First-principles data

scheelite-type CaMoO4 in I41/a, Co substituting for Ca, 10% Co | B1WC | theoretical max. energy gap near EF 4.013 eV | theoretical occupied-unoccupied gap 4.013 eV | net magnetic moment of the simulation cell (spin only) 3 μB | maximum atom-resolved spin moment 2.727 μB; vs experiment: undoped CaMoO4 (I41/a): band gap 4.76 eV (single crystal, optical absorption edge)
LaYSbBi in R3m, As substituting for Sb, 1 in 7 | N12 (remark: doubtful: it includes the strain energy of another functional's geometry) | ΔE_sub -0.47 eV